DFT results

According to r²SCAN, YScAl6 in P-6m2 has a calculated band gap of 0.00 eV.
At the LDA level, GeSi7 in Pmm2 shows a volume of 20.1 Å³/atom.
According to PBEsol, D022 VNi3 in I4/mmm (+1.12% shear strain between [100] and [001]) (remark: without LO-TO splitting) has a top optical phonon of 279 cm-1.
According to PBEsol+DMFT, Ti6In2O in P-3m1 has a largest lasting moment of a d shell in the paramagnet of 0.292 μB, a largest instantaneous moment of a d shell of 1.669 μB and a mass enhancement of the quasiparticles of 1.377.
At the SCAN+rVV10 level, D022 VPt3 in I4/mmm shows an energy of formation of -0.62 eV/atom. In the lab, VPt3 (I4/mmm) shows a formation enthalpy of -110 kJ/mol, or -0.284 eV/atom (direct synthesis calorimetry at 1473 K).
According to LDA, Mn2FeSi in F-43m (remark: not the ground state; doubtful) has a net moment of 0.51 μB/atom.
According to revTPSS, Al3NPAs in Imm2 (-2% biaxial strain in the (001) plane) has an energy relative to the unstrained cell of 6.236 meV/atom and a mean in-plane stress, positive in tension of -2.949 GPa.
At the PBEsol level, V3SnO8 in Immm shows a bulk modulus of 231 GPa.
At the PBEsol level, Pb2Ti3O8 in C2/m (+1.5% biaxial strain in the (010) plane) shows a volume of 13.8 Å³/atom.
According to HSE06, ZnIn2O4 in Cmcm has an energy of formation of -1.43 eV/atom.
At the rVV10 level, BaSrPb4As4 in P2/m (remark: without LO-TO splitting) shows a top optical phonon of 168 cm-1.
At the optB86b-vdW level, SrNiSn2Si in I4mm shows an energy of formation of -0.46 eV/atom.
According to PBEsol, LaCd5 in P6/mmm (remark: without LO-TO splitting) has a top optical phonon of 179 cm-1.
According to PET-OMat-S (machine-learned potential), CdTe (cadmium(II) telluride) in Pmmn has a volume of 39.8 Å³/atom. In experiments on CdTe (F-43m), the volume is 34.01 Å³/atom (diffraction).
According to SevenNet-0 (machine-learned potential), LaPt3Zn2 in P6/mmm has a lowest optical phonon at the zone centre (negative if imaginary) of -51.93 cm⁻¹.
At the HSE06 level, Cd2HgBeS4 in R3m (remark: doubtful: it includes the strain energy of another functional's geometry) shows an energy of formation of -0.63 eV/atom.
According to PBEsol, RuAgZn2 in P4/mmm (on the lattice of RuCuZn2) (remark: doubtful) has a mean Fermi velocity of 5.457 10⁵ m/s.
According to r²SCAN, RbAcSe2 in P6_3/mmc has a density of 5.320 g/cm³, a mean distance to the nearest neighbour of 3.237 Å, a lattice constant a of 4.592 Å, a lattice constant c of 16.09 Å and a mean distance from the Se site to its 6 nearest neighbours of 3.338 Å.
According to r²SCAN, Cd2MgSTe2 in P3m1 has a mean electron mass of 0.17 m_e.
According to r²SCAN+D3(BJ)-ATM, ZnTa2N4 in Fd-3m (remark: without LO-TO splitting) has a top optical phonon of 763 cm-1.
At the HSE06 level, Au2Si in Cmc2_1 shows an energy of formation of 0.05 eV/atom.
At the r²SCAN level, Ba2ZrGeO6 in P4/mmm (remark: doubtful) shows a hole mass (harmonic mean over directions) of 1.279 m_e.
At the PET-OMat-S (machine-learned potential) level, TaAuCuZn in F-43m shows a shear modulus (Hill average) of 24.81 GPa, a Young's modulus (Hill average) of 70.56 GPa, an elastic constant C11 of 159.4 GPa, an elastic constant C12 of 147.0 GPa, an elastic constant C44 of 56.37 GPa and a Poisson's ratio (Hill average) of 0.422.
According to r²SCAN+D3(BJ), Ti2Mo2S5Se3 in P3m1 (+1.12% shear strain between [11-20] and [1-100]) has a lowest optical phonon at the zone centre (negative if imaginary) of 16.73 cm⁻¹.
At the LDA level, YTiIrZn in F-43m shows a density of states within about 0.2 eV of the Fermi level of 0.798 states/eV per atom and a mean Fermi velocity of 2.784 10⁵ m/s.
At the PET-MAD-S 1.6+D3(BJ) (machine-learned potential) level, Zn3SSe2 in I-4m2 (+2.4% biaxial strain in the (001) plane) shows a volume of 21.7 Å³/atom.
At the r²SCAN level, HfZn2 in P6/mmm shows a resistivity times mean free path, ρλ (in the basal plane) of 11.91 10⁻¹⁶ Ω m² and a resistivity times mean free path, ρλ (along c) of 10.11 10⁻¹⁶ Ω m².
At the LDA level, manganese aluminium boride MAB phase in Cmmm shows a density of states within about 0.2 eV of the Fermi level of 0.653 states/eV per atom, a spin polarisation near the Fermi level of 18.81 % and a largest spin moment on one atom of 0.318 μB. Measurements on it find an ordered moment of 0.71 μB (for Mn, 1.6 K, neutron powder diffraction).
According to r²SCAN, MgMoN2 in P63/mmc (-1% uniaxial strain along [0001]) has an energy relative to the unstrained cell of 1.719 meV/atom and a uniaxial stress, positive in tension of -5.423 GPa.
According to OFR2, Mg3AlGaO6 in R3m has a volume of 10.8 Å³/atom.
According to r²SCAN, Cs5H3F2 in C2/m (-2.4% biaxial strain in the (001) plane) has a static permittivity of 8.3.
According to HSE06, Sr2CaLaIr in P4/mmm has an elastic constant C33 of 89.29 GPa, an elastic constant C44 of 17.06 GPa, a Poisson's ratio (Hill average) of 0.264, a longitudinal speed of sound in a polycrystal of 3.497 km/s, a transverse speed of sound in a polycrystal of 1.981 km/s and an elastic Debye temperature of 190.8 K.